According to optB88-vdW+SOC, Fe3Ni5 (P4/mmm) has a N(E) within ~0.2 eV of EF of 0.794 states/eV per atom, a maximum local spin moment of 2.514 μB and a magnitude of the largest atomic orbital magnetic moment of 0.052 μB.

At the WC level, SrRuO3 (P63mc) (at 10 GPa) shows a N(E) within ~0.2 eV of EF of 0.671 states/eV per atom.

According to HSEsol, C3H5N9 (P-1) (+3% biaxial strain in the (001) plane, other dimensions held) has a CBM effective mass of 2.30 m_e.

According to r²SCAN, SnPbGe2 (Pmn21) has a cell volume per atom of 30 A^3/atom.

At the rMS-RPBEl level, Ga2AlN2P (P3m1) shows a calculated E_gap of 0.0 eV.

According to rev-vdW-DF2, beta-O (R-3m) has a maximum local spin moment of 0.813 μB.

At the GGA-PBEsol level, intermetallic YFeCd5 (P4/mmm) (remark: not the ground state) shows a cell volume per atom of 21 A^3/atom.

According to MACE-MPA-0 (machine-learned potential), RhCo5 (P-62m) has a K0 of 202 GPa.

At the rev-vdW-DF2 level, hcp Ni (P63/mmc) (+1.5% shear strain between [0001] and [1-100]) shows a net magnetic moment μ of 0.6 μ_B/atom. Experimentally, unstrained Ni (fcc) has a saturation moment per atom of 0.62 μB (total moment, extrapolated to 0 K, spontaneous magnetisation).

According to r²SCAN, UCo6Ge6 (uranium cobalt germanide) (P6/mmm) (+1.6% uniaxial strain along [11-20]) has a net magnetic moment μ of 0.6 μ_B/atom.

According to HSE12s, intermetallic ZrPt5Co2 (I4/mmm) (spins alternating (110) planes) has a net magnetic moment μ of 0.0 μ_B/atom.

At the HSE level, KRbNaHoF6 (F-43m) shows a maximum local spin moment of 3.927 μB.

According to GGA-PBEsol, CSi4 (Imm2) has a cell volume per atom of 15 A^3/atom.

According to MACE-MPA-0+D3(BJ) (machine-learned potential), CS2 (carbon disulphide) (Pnma) (at 0.5 GPa) (remark: doubtful: it relaxed to a cell whose proportions differ from the given one's by over 8%) has a softest optical mode frequency at q = 0 (negative if unstable) of 43.85 cm-1.

According to GGA-PBEsol, intermetallic Sc2Pd3Ag (P4mm) (-1% biaxial strain in the (001) plane) has a cell volume per atom of 17 A^3/atom.

According to GGA-PBEsol, LiVSe2 (R3m) (+1.5% biaxial strain in the (0001) plane) has a calculated E_gap of 0.4 eV.

According to r2SCAN0, Al6C3N2 (R-3m) (+1% uniaxial strain along [1-100]) (remark: doubtful: the step to a band edge, which was taken from another method's bands, may not hold here) has a calculated minimum direct band gap of 2.071 eV.

At the rMS-RPBEl level, BaOsF6 (barium osmium fluoride) (R-3m) (at 2.5 GPa) shows a net magnetic moment μ of 0.2 μ_B/atom.

According to GGA-PBEsol, rock-salt yttrium monosulphide (Fm-3m) has a cell volume per atom of 20 A^3/atom. Experiment gives it a volume of 20.65 Å³/atom (diffraction).

According to HSE, SrScAgTe3 (strontium scandium silver telluride) (P2_1/m) has a calculated E_gap of 1.1 eV.

At the r2SCAN+rVV10 level, Au4InSn2Sb (gold indium tin antimonide) (Pmm2) shows a N(E) within ~0.2 eV of EF of 0.388 states/eV per atom.

At the SOGGA11 level, orthorhombic tricopper germanide (+2% uniaxial strain along [100]) shows a N(E) within ~0.2 eV of EF of 0.277 states/eV per atom.

At the r²SCAN level, Hf3Zr3PtSb2 (hafnium zirconium platinum antimonide) (P-62m) shows a cell volume per atom of 22 A^3/atom.

According to GGA-PBEsol, NaBrI6 (R-3m) has a θD from elastic constants of 109.6 K.

According to mBJ, NaBiTi2O6 (NBT) (Cmm2) (on the lattice of NaBiSn2O6) has a calculated E_gap of 3.1 eV. Measurements on unstrained Bi0.5Na0.5TiO3 (rhombohedral perovskite, R3c) find a band gap of 3.3 eV.

According to r²SCAN, Hf2ScN (P63/mmc) (+3% biaxial strain in the (10-10) plane, other dimensions held) has a N(E) within ~0.2 eV of EF of 0.913 states/eV per atom and a direction-averaged in-plane stress σip (positive for tension) of 8.146 GPa.

According to r²SCAN, Y5Si2O12 (C2/m) has a ⟨d⟩ from the Si site to its 6 NNs of 1.813 Å.

According to r²SCAN, Rb2SnCl4I2 (I4/mmm) has a formation enthalpy of -1.5 eV per atom.

According to r²SCAN, intermetallic Zr2Ir2InAl (P-6m2) has a N(E) within ~0.2 eV of EF of 0.606 states/eV per atom.

According to GGA-PBEsol, Fe2CoPt8 (C2/m) has a calculated E_gap of 0.0 eV.

According to DD-PBE0, GaAl2P3 (Cc) (+2% uniaxial strain along [100], other dimensions held) has a calculated E_gap of 2.1 eV.

According to HISS, C6H7NO3 (P2_1/m) has a CBM effective mass of 2.57 m_e.